Simulation summary

With MACE-MPA-0 (machine-learned potential), we obtain for NbWCo6 (P-6m2) a formation energy of -0.10 eV/atom.
With MACE-MPA-0 (machine-learned potential), we obtain for CuO2 (copper oxide) (Fd-3m) a formation energy of -0.23 eV/atom.
With r2SCAN, we obtain for Sn3Si (P-4m2) a formation energy of 0.11 eV/atom.
As measured, BaSi2 (Pnma) has a formation enthalpy of -140 kJ/mol (powder, Knudsen effusion vapour pressures). With PET-OMat-S (machine-learned potential), we obtain for trigonal BaSi2 (P-3m1) a formation energy of -0.34 eV/atom.
With LDA, we obtain for the Ag-Cu-In-Sn compound Ag2CuIn3Sn2 (Pm) a formation energy of 0.05 eV/atom.
Calculations on Sc3Co2Si3 (scandium cobalt silicide) (Cmcm) with PBE yield a formation energy of -0.83 eV/atom.
With LDA, we obtain for As4S3Te3 (C2/m) (remark: doubtful: it includes the strain energy of another functional's geometry) a formation energy of -0.11 eV/atom.
Calculations on HfZr2VN4 (hafnium zirconium vanadium nitride) (Pmm2) with SevenNet-l3i5 (machine-learned potential) yield a formation energy of -1.51 eV/atom.
Calculations on BaMg2Pb (P4/mmm) with r2SCAN yield a formation energy of -0.11 eV/atom.
With optB88-vdW, we obtain for Sn2SSe (Pmm2) (remark: doubtful: it includes the strain energy of another functional's geometry) a formation energy of -0.53 eV/atom.
With PBEsol, we obtain for Hg2AgF3 (mercury silver fluoride) (P-3m1) a formation energy of -0.89 eV/atom.
Calculations on HfVS4 (Cmmm) with WC (remark: doubtful: it includes the strain energy of another functional's geometry) yield a formation energy of -1.14 eV/atom.
Calculations on Na2H2BiI (Pm) with PBE yield a formation energy of -0.37 eV/atom.
With PBE, we obtain for PbSi (lead silicide) (P63mc) a formation energy of 0.47 eV/atom.
With MACE-MPA-0 (machine-learned potential), we obtain for TiW (Cmmm) a formation energy of -0.02 eV/atom.
Experiment gives HfN (Fm-3m) a formation enthalpy of -373.6 kJ/mol (298.15 K). Calculations on rock-salt HfN (Fm-3m) with revPBE yield a formation energy of -1.55 eV/atom.
With MACE-MPA-0 (machine-learned potential), we obtain for Mg3STe2 (I-4m2) a formation energy of -1.04 eV/atom.
Calculations on PdNiGeSi (Pm) with PET-OMat-S (machine-learned potential) yield a formation energy of -0.42 eV/atom.
Calculations on Pt2Pd2GeSi3 (Pm) with PBEsol (remark: doubtful: it includes the strain energy of another functional's geometry) yield a formation energy of -0.61 eV/atom.
In experiments on K2PtCl4 (P4/mmm), the formation enthalpy is -1068 kJ/mol, or -1.581 eV/atom (298 K). With PET-OMAD-S (machine-learned potential), we obtain for K2PtCl4 (potassium platinum chloride) (P4/mmm) a formation energy of -1.37 eV/atom.
With MACE-MPA-0 (machine-learned potential), we obtain for Mg2AsBr (R-3m) a formation energy of -0.92 eV/atom.
Calculations on Sc2YInN4 (scandium yttrium indium nitride) (Pmm2) with PBE yield a formation energy of -1.27 eV/atom.
With PBE+U, we obtain for Li2MnCoO3 (lithium manganese cobalt oxide) (P212121) a formation energy of -1.81 eV/atom.
Calculations on Ti4S7Se (R3m) with PET-OMAD-S (machine-learned potential) yield a formation energy of -1.32 eV/atom.